{"compound": "lead tin selenide PbSnSe₂", "space_group": "R-3m, No. 166", "method": "PBE", "atomic volume [Å3/atom]": 29}
{"compound": "As3 In4 P1", "space_group": "P-43m, No. 215", "system": "uniaxial [111] strain of -0.8%", "method": "PBEsol", "atomic volume [Å3/atom]": 27}
{"compound": "hafnium tantalum aluminum carbide HfTaAlC", "space_group": "P6₃mc, No. 186", "method": "PBE", "atomic volume [Å3/atom]": 15}
{"compound": "europium hafnium zirconium oxide Eu₂HfZrO₆", "space_group": "Fm-3m, No. 225", "method": "PBE+U", "atomic volume [Å3/atom]": 14}
{"compound": "brannerite-type zinc metavanadate", "space_group": "C2/m, No. 12", "method": "r2SCAN", "atomic volume [Å3/atom]": 11, "experiment": "ZnV2O6 (C2): volume 11.07 Å³/atom (diffraction)"}
{"compound": "SiGe", "space_group": "Pmma", "system": "+2% biaxial strain in the (010) plane", "method": "Tersoff (force field)", "atomic volume [Å3/atom]": 22}
{"compound": "yttrium orthotantalate", "space_group": "Cmc2₁, No. 36", "system": "at 10 GPa", "method": "MACE-MPA-0 (machine-learned potential)", "atomic volume [Å3/atom]": 12, "experiment": "YTaO4 (P2/c) at ambient pressure: volume 12.21 Å³/atom (diffraction)"}
{"compound": "W₃Mo₂ intermetallic", "space_group": "Fmmm, No. 69", "method": "EAM (force field)", "atomic volume [Å3/atom]": 16}
{"compound": "TiNbAl₆ intermetallic", "space_group": "C2/m, No. 12", "system": "-2.4% (100) biaxial strain", "method": "PET-MAD-S 1.6 (machine-learned potential)", "atomic volume [Å3/atom]": 15}
{"compound": "magnesium zinc oxide MgZn₂O₃", "space_group": "P6₃mc, No. 186", "system": "at 3 GPa", "method": "rigid-ion Morse (force field)", "atomic volume [Å3/atom]": 12}
{"compound": "Hf3SnO8", "space_group": "Amm2", "method": "MACE-MPA-0 (machine-learned potential)", "atomic volume [Å3/atom]": 11}
{"compound": "Sb2 Se3 Y4", "space_group": "P-43m, No. 215", "method": "LDA", "atomic volume [Å3/atom]": 33}
{"compound": "magnesium copper oxide MgCu₂O₃", "space_group": "Pmmn, No. 59", "system": "+3% (001) biaxial strain", "method": "PBEsol", "atomic volume [Å3/atom]": 10, "experiment": "unstrained MgCu2O3 (Pmmn): volume 9.94 Å³/atom (diffraction)"}
{"compound": "Cd2 Hg2 O3 S1", "space_group": "P4/mmm, No. 123", "method": "PBE", "atomic volume [Å3/atom]": 16}
{"compound": "Ge1 Si3 Ti4", "space_group": "P2/m, No. 10", "method": "PET-OMat-S (machine-learned potential)", "atomic volume [Å3/atom]": 15}
{"compound": "ruthenium palladium germanide RuPdGe", "space_group": "P4/nmm, No. 129", "method": "PBEsol", "atomic volume [Å3/atom]": 15}
{"compound": "Li2PtC2", "space_group": "P-3m1", "method": "LAK", "atomic volume [Å3/atom]": 14}
{"compound": "CsLiMoSe4", "space_group": "F-43m", "method": "RPBE", "atomic volume [Å3/atom]": 51}
{"compound": "cubic CsPbBr3", "space_group": "Pm-3m", "system": "+0.8% uniaxial strain along [111]", "method": "r2SCAN", "atomic volume [Å3/atom]": 42, "experiment": "unstrained CsPbBr3 (Pm-3m): volume 40.45 Å³/atom (diffraction)"}
{"compound": "tin antimonide", "space_group": "P6/mmm, No. 191", "system": "at 1.5 GPa", "method": "PBEsol", "atomic volume [Å3/atom]": 27, "experiment": "SnSb (Fm-3m) at ambient pressure: volume 28.79 Å³/atom (diffraction)"}
{"compound": "D022 NbGa₃", "method": "PBE", "atomic volume [Å3/atom]": 16, "experiment": "volume 15.65 Å³/atom (293 K, diffraction)"}
{"compound": "osmium diantimonide", "space_group": "Pnnm, No. 58", "method": "PET-MAD-S 1.6 (machine-learned potential)", "atomic volume [Å3/atom]": 22, "experiment": "volume 20.95 Å³/atom (diffraction)"}
{"compound": "HfZr3S8", "space_group": "Pmm2", "method": "PBE", "atomic volume [Å3/atom]": 21}
{"compound": "ScMg₃ intermetallic", "space_group": "Pm-3m, No. 221", "method": "LDA", "atomic volume [Å3/atom]": 22}